PBE+D3(BJ) predicts that a (0001)-oriented surface of β-Si3N4 (7.3 Å thick film) has a CBM depth below vacuum of 4.03 eV. Experiment gives Si3N4 (amorphous) an electron affinity of 2 eV.
HSEsol gives a (11-20)-oriented surface of ScCuS2 [P3m1] (9.3 Å thick film) a CBM depth below vacuum of 3.53 eV.
PBE predicts that a (010)-oriented surface of ordered Mg0.8Cd0.2O [Immm] (4.4 Å thick film) has a CBM depth below vacuum of 2.99 eV.
PBE+D3(BJ) gives a (110)-oriented surface of zinc-blende GaP [F-43m] (5.8 Å thick film) a CBM depth below vacuum of 4.90 eV. As measured, it has an electron affinity of 3.74 eV ((110) face, photoemission ionisation energy less the band gap).
PBEsol+D3 predicts that a nanosheet of Bi5SbTe3Se6 (remark: doubtful) has a CBM depth below vacuum of 4.86 eV.
HSE06@PBE predicts that a sheet of SnGeSe2 [Pmc21] (3 layers) (remark: doubtful) has a CBM depth below vacuum of 4.05 eV.
LDA predicts that a (11-20)-oriented surface of AuAlTe2 [P3m1] (6.6 Å thick film) has a CBM depth below vacuum of 4.65 eV.
PBE predicts that a nanosheet of Ga6Te3Se2S (remark: doubtful) has a CBM depth below vacuum of 4.02 eV.